Within r2SCAN, La4Ge3 (space group I-43d, no. 220) is found to have a magnetic moment per atom of 0.00 μ_B/atom.
Within r2SCAN, YWMoO6 (space group P312, no. 149) is found to have a density ρ of 6.70 g/cm3, an energy relative to the most stable decomposition products of 103 meV/atom and a cohesive energy of 6.48 eV per atom.
Within r2SCAN, MgV6O15 (space group Cm, no. 8) (remark: the magnetic order is undecided) is found to have a maximum on-site magnetic moment of 0.47 μB, a volume magnetization μ_0M of 0.09 T, an absolute spin polarisation at the Fermi level of 95 % and a ferromagnetic stabilization energy relative to the lowest competing magnetic order of 1 meV per magnetic atom.
The (20-23) surface of V2Be3Zn (space group P63/mmc, no. 194) was studied in PBEsol, where its surface energy per unit area equals 2.94 J/m².
Within PBEsol, the (110) surface of SiO2 (space group P-4) (remark: may be polar) is found to have a surface energy per unit area of 1.31 J/m². In experiments on SiO2 (phase not stated), the mean surface energy is 0.307 J/m² (silica).
Mg2Sb3(BF4)4F9 (space group P3, no. 143) was studied in r²SCAN+rVV10, where its calculated direct band gap equals 4.97 eV.
Within r2SCAN, Re3Ru2OsB9 (space group P3m1, no. 156) is found to have a magnetic moment per atom of 0.00 μ_B/atom.
Rh4BeSi2 (space group Pnma, no. 62) was studied in r2SCAN, where its hardening of the highest Raman-active phonon for 1% linear compression equals 23.4 1/cm.
Within Boltzmann equation in PET-MAD, on a structure that the potential relaxed and DFT didn't, zinc-blende CdTe (space group F-43m) (temperature: 300) is found to have a mean LTC at room temperature (phonon Boltzmann equation, machine-learned force field) of 5.55 W/(m K), a BTE-calculated κ_latt in the direction of easiest heat flow at room temperature (ML interatomic potential) of 5.55 W/(m K), a LTC in the most thermally resistive direction at room temperature from the phonon Boltzmann equation with MLIP force constants of 5.55 W/(m K), a ratio of largest to smallest principal lattice thermal conductivity at room temperature from the phonon Boltzmann equation with a machine-learnt potential of 1.00, an isotopically pure mean κ_L at room temperature (MLIP, BTE) of 5.66 W/(m K) and a MLIP-predicted mean relative line width of the phonon modes at room temperature from the Peierls-Boltzmann equation of 3.17 %. In the lab, it shows a thermal conductivity of 7.5 W/(m K) (300 K).
Within r2SCAN, AgAl3As2Se2 (space group P-4m2, no. 115) is found to have a magnetic moment per atom of 0.00 μ_B/atom.
Within AMSET without the carriers' screening of phonons (r²SCAN's bands fitted to HSE06's, with spin-orbit coupling), MgHgTe2 (space group R3m, no. 160) is found to have a μ_e (AMSET, 300 K) of 607 cm² V⁻¹ s⁻¹, an n-type PF_max at room temperature calculated with AMSET of 2.6 μW/(cm K²), an AMSET thermopower at n = 10¹⁹ cm⁻³ and T = 300 K of -62 uV/K, a peak n-type ZT at room temperature with an assumed lattice thermal conductivity of 0.07, an AMSET-calculated n-type mobility at room temperature along the axis with the second-highest mobility of 719 cm² V⁻¹ s⁻¹ and an electron POP scattering rate at room temperature (undoped crystal) of 32.9 per ps.
The (001) surface of InZrF5 (space group Cmce) was studied in r2SCAN, where its surface energy per unit area equals 0.33 J/m².
Within r2SCAN, BiSbS3 (space group R3m) is found to have a density ρ of 5.38 g/cm3, an energy relative to the most stable decomposition products of 59 meV/atom and a cohesive energy of 3.04 eV per atom.
Hf2Nb (space group P-3m1) was studied in r2SCAN, where its magnetic moment per atom equals 0.00 μ_B/atom.
Within HSE06, CsMg5Ge2Sb (space group P42/mnm, no. 136) is found to have a ΔH_f of -0.32 eV per atom.
Tc6RuPt (space group P-6m2) was studied in time-dependent r²SCAN, where its main peak position of the TDDFT energy-loss function equals 29.1 eV.
ZrTiTa4O8N4 (space group P-1, no. 2) was studied in r²SCANh, of the electrons alone, at long wavelengths, where its index of refraction (n) equals 2.592 and its birefringence Δn equals 0.142.
Ba3Pt (space group P-3m1, no. 164) was studied in r²SCAN+rVV10, where its calculated energy band gap equals 0.00 eV.
Re8OsPt (space group P-3m1, no. 164) was studied in r2SCAN, where its density ρ equals 21.31 g/cm3, its energy relative to the most stable decomposition products equals 16 meV/atom, its cohesive energy equals 7.53 eV per atom and its density of states at the Fermi energy equals 0.61 per eV per atom.
LiGe3N4 (space group Imm2) was studied in r²SCAN+rVV10 with the gap of HSE06, with independent particles, where its Im(ñ) of the film at 193 nm equals 0.88 and its refractive index n of the film at 193 nm equals 2.41.
GaSbTe (space group Pnma) (temperature: 900, bands: hse06, carriers: holes, doping: 19) was studied in r²SCAN's bands fitted to HSE06's (with spin-orbit coupling), where its E_CBM − E_VBM of the bands used (HSE06+SOC) equals 1.60 eV.
Within HSE06, InAl3S6 (space group R3, no. 146) is found to have a ΔH_f of -1.02 eV per atom.
CsTaAs2 (space group I-42d, no. 122) was studied in r2SCAN, where its magnetic moment per atom equals 0.00 μ_B/atom.
MgAl2GeN4 (space group Pmn21, no. 31) was studied in r2SCAN, where its maximum electromechanical coupling coefficient k_t² equals 5.8 %, its maximum longitudinal piezoelectric coefficient d_33 equals 5.1 pC/N, its maximum longitudinal piezoelectric stress coefficient equals 1.31 C/m2, its largest thin-film transverse piezoelectric coefficient e31,f equals 1.01 C/m2, its maximum longitudinal piezoelectric voltage coefficient equals 56.4 mV m/N and its (e31,f²/ε)_max equals 11.9 GPa.